Simulation summary

| compound | space group | case | method | remark | result | experiment |
|---|---|---|---|---|---|---|
| hexagonal K<sub>3</sub>VBr<sub>5</sub> | P6<sub>3</sub>/mcm | - | r²SCAN+U | - | density 3.45 g/cm³; energy above competing phases 62 meV/atom | - |
| tetragonal RbLaV<sub>2</sub>O<sub>6</sub> | P4/mmm | - | r²SCAN+U | - | density 4.60 g/cm³; energy above competing phases 103 meV/atom | - |
| Fe2V4O13 | P2/m | - | r²SCAN+U | - | density 2.37 g/cm³ | Fe2V4O13 (phase not stated): density 3.12 g/cm³ (crystalline phase) |
| rhombohedral NaErSe<sub>2</sub> | R-3m | - | HSE06 | 4f levels left out | computed band gap 2.64 eV | - |
| TlFe2S3 | P21/m | - | r²SCAN | - | volume 23.1 Å³ per atom | TlFe2S3 (Cmcm): volume 22.03 Å³/atom (diffraction) |
| hexagonal K<sub>2</sub>Ge<sub>4</sub>O<sub>9</sub> | P6<sub>3</sub>/m | - | r²SCAN | - | density 4.13 g/cm³; energy above competing phases 23 meV/atom; cohesive energy 4.76 eV/atom | K2Ge4O9 (phase not stated): density 4.12 g/cm³ (294.65 K) |
| orthorhombic BaPd | Cmcm | - | r²SCAN | - | density 6.61 g/cm³; cohesive energy 3.65 eV/atom; states at Fermi level 0.14 per eV per atom | - |
| orthorhombic Pb<sub>2</sub>CdF<sub>6</sub> | Immm | - | PBE0 | - | net moment 0.00 μB per atom | - |
| orthorhombic SrMnHf<sub>2</sub>O<sub>6</sub> | Pmc2<sub>1</sub> | - | r²SCAN+U | - | density 7.76 g/cm³; energy above competing phases 58 meV/atom | - |
| tetragonal AcMnSi | P4/nmm | - | r²SCAN | - | magnetisation μ0M in r2SCAN 0.00 T | - |
| LuHfIr | P4/nmm | - | PBE | - | net moment 0.00 μB per atom | - |
| Na3Sb5O13 | R3m | - | r²SCAN | - | density 5.36 g/cm³; energy above competing phases 11 meV/atom; cohesive energy 4.21 eV/atom | - |
| cubic Ti<sub>4</sub>AuZn<sub>3</sub> | Im-3m | - | PBE | - | density 7.52 g/cm³; energy above competing phases 83 meV/atom; cohesive energy 3.64 eV/atom; states at Fermi level 1.19 per eV per atom | - |
| orthorhombic CuScTiS<sub>4</sub> | Imma | - | PBE | - | net moment 0.00 μB per atom | - |
| Rb2MnBr5 | P4/mmm | - | r²SCAN+rVV10 | - | computed least direct gap 0.82 eV | - |
| tetragonal NiVF<sub>4</sub> | I-4m2 | - | r²SCAN+U | - | computed band gap 1.27 eV | - |
| rutile zinc(II) fluoride | P4<sub>2</sub>/mnm | - | PBE | - | volume 12.2 Å³ per atom | volume 11.55 Å³/atom (diffraction) |
| trigonal Li<sub>2</sub>SrMgP<sub>2</sub> | P3m1 | - | r²SCAN | - | volume 19.4 Å³ per atom | - |
| tetragonal Rb<sub>9</sub>K<sub>28</sub>Cl<sub>37</sub> | P-4m2 | - | r²SCAN | - | net moment 0.00 μB per atom | - |
| cotunnite-type plumbous fluoride | - | gap: HSE06, wavelength: 589, thickness: 500 | an independent-particle absorption spectrum with spin-orbit coupling (PBE, with HSE06's shift) | - | computed height of the onset of absorption above the band gap with spin-orbit coupling 0.32 eV; spread of the onset of absorption between polarisations with spin-orbit coupling 0.03 eV; absorption coefficient at 589 nm with spin-orbit coupling 0.00 per μm; limiting solar efficiency of a film 500 nm thick with spin-orbit coupling 0.0 %; refractive index at 589 nm with spin-orbit coupling 1.98; birefringence at 589 nm with spin-orbit coupling 0.021 | - |
| hexagonal Ac<sub>3</sub>SbSe<sub>2</sub> | P6<sub>3</sub>/mmc | - | r²SCAN+rVV10 | - | density 7.87 g/cm³; energy above competing phases 21 meV/atom; cohesive energy 5.22 eV/atom; states at Fermi level 0.30 per eV per atom | - |
| tetragonal RbMnSe<sub>2</sub> | I-4m2 | - | PBE | - | volume 28.8 Å³ per atom | - |
| rhombohedral RbLuMg<sub>2</sub>Se<sub>4</sub> | R-3m | - | r²SCAN+rVV10 | - | energy above competing phases 40 meV/atom | - |
| orthorhombic Cr<sub>2</sub>VO<sub>4</sub>(AsO<sub>4</sub>) | Amm2 | - | r²SCAN | - | density 4.40 g/cm³; energy above competing phases 2 meV/atom; cohesive energy 5.24 eV/atom | - |